At the HSE06 level, NbO8Pr2Ta (space group C2, #5) (remark: 4f levels left out) shows a calculated least direct gap of 5.57 eV. According to r2SCAN+U+rVV10, BrClF4V2 (space group P2/m, #10) has a calculated least direct gap of 1.60 eV. At the HSE06 level, AlF4In (space group Pmc21, #26) shows a calculated least direct gap of 3.87 eV. According to HSE06, GeSnTe2 (space group Cc, #9) has a calculated least direct gap of 0.72 eV. According to HSE06, MoSeS (space group P-3m1) has a calculated least direct gap of 1.07 eV. According to HSE06, Rb3Ge2Br7 (space group P21/c) has a calculated least direct gap of 3.69 eV and a calculated band gap with spin-orbit coupling of 3.59 eV. According to PBEsol, Al4Na2O7 (space group P-1, #2) has a calculated least direct gap of 3.96 eV. According to HSE06, Li2Se4SrTi (space group I-42m, #121) has a calculated least direct gap of 2.32 eV. According to HSE06, Al2CdN4Sn (space group Pmn21, #31) has a calculated least direct gap of 2.51 eV and a calculated band gap with spin-orbit coupling of 2.50 eV. According to HSE06, Tl11Nb3O12(TeO3) (space group R3) has a calculated least direct gap of 3.30 eV, a calculated band gap with spin-orbit coupling of 3.17 eV, a density of 6.57 g/cm³ and an energy above competing phases of 37 meV/atom. According to HSE06, Cu2S (space group P6122, #178) has a calculated least direct gap of 1.59 eV, a density of 4.99 g/cm³ and an energy above competing phases of 44 meV/atom. When Cu2S (chalcocite, P21/c) is measured, the density is 5.6 g/cm³ (293 K). When Cu2S (monoclinic low chalcocite, P21/c) is measured, the smallest direct gap is 1.47 eV (nanostructure, film, UV-visible reflectance). At the HSE06 level, KO3V (space group C2/c, #15) shows a calculated least direct gap of 4.85 eV. As measured, KO3V (Pbcm) has a band gap of 3.1 eV (powder, 295 K, diffuse reflectance). At the HSE06 level, Bi2In2Te5 (space group P-3m1, #164) shows a calculated least direct gap of 0.61 eV. According to HSE06, NaMgScTeSe2 (space group Imm2) has a calculated least direct gap of 1.49 eV. At the r2SCAN level, MgN4Sc2W (space group P63/mmc, #194) shows a calculated least direct gap of 1.84 eV. According to HSE06, YHfONS (space group P3m1) has a calculated least direct gap of 3.65 eV and a calculated band gap with spin-orbit coupling of 2.75 eV. At the HSE06 level, Ba2CdTe3 (space group Pnma, #62) shows a calculated least direct gap of 2.16 eV. At the HSE06 level, I2NbS (space group P1, #1) shows a calculated least direct gap of 1.38 eV. At the r2SCAN+rVV10 level, Cl2Cs4S (space group Cmmm, #65) shows a calculated least direct gap of 1.83 eV. According to HSE06, Co3O6Sc (space group C2/m, #12) has a calculated least direct gap of 4.16 eV. At the HSE06 level, Mg6ZrS8 (space group P-3m1) shows a calculated least direct gap of 2.83 eV, a density of 2.90 g/cm³ and an energy above competing phases of 50 meV/atom. According to HSE06, Bi2Mg7Si2 (space group R-3m, #166) has a calculated least direct gap of 1.34 eV. According to r2SCAN, AsBa2InO6 (space group Fm-3m, #225) has a calculated least direct gap of 0.64 eV. According to HSE06, Be2GeO4 (space group I-42d, #122) has a calculated least direct gap of 5.93 eV. According to HSE06, O8SnTe3 (space group Ia-3, #206) has a calculated least direct gap of 4.65 eV. At the HSE06 level, zincblende GeSi (space group F-43m, #216) shows a calculated least direct gap of 2.50 eV, a calculated band gap with spin-orbit coupling of 1.04 eV, a density of 3.91 g/cm³ and an energy above competing phases of 18 meV/atom. When Si0.5Ge0.5 (alloy, amorphous) is measured, the optical gap is 1.43 eV (film, hydrogenated a-Si,Ge:H, about 50 at.% Ge, magnetron sputtered, Tauc plot). At the HSE06 level, Hf4Zr6Rh9AuPb2Bi8 (space group P-4) shows a calculated least direct gap of 1.19 eV. At the HSE06 level, BBe2N4P (space group I-42m, #121) shows a calculated least direct gap of 4.84 eV, a density of 3.39 g/cm³ and an energy above competing phases of 71 meV/atom. At the HSE06 level, Gd2O12W3 (space group P213, #198) shows a calculated least direct gap of 6.32 eV. At the HSE06 level, AsMgPSn (space group I212121, #24) shows a calculated least direct gap of 1.72 eV and a calculated band gap with spin-orbit coupling of 1.66 eV. According to HSE06+D3, F2O6S4Te2 (space group P-1, #2) has a calculated least direct gap of 1.90 eV, a density of 3.46 g/cm³ and an energy above competing phases of 65 meV/atom. At the HSE06 level, CaO4Zn3 (space group Pmn21, #31) shows a calculated least direct gap of 3.22 eV.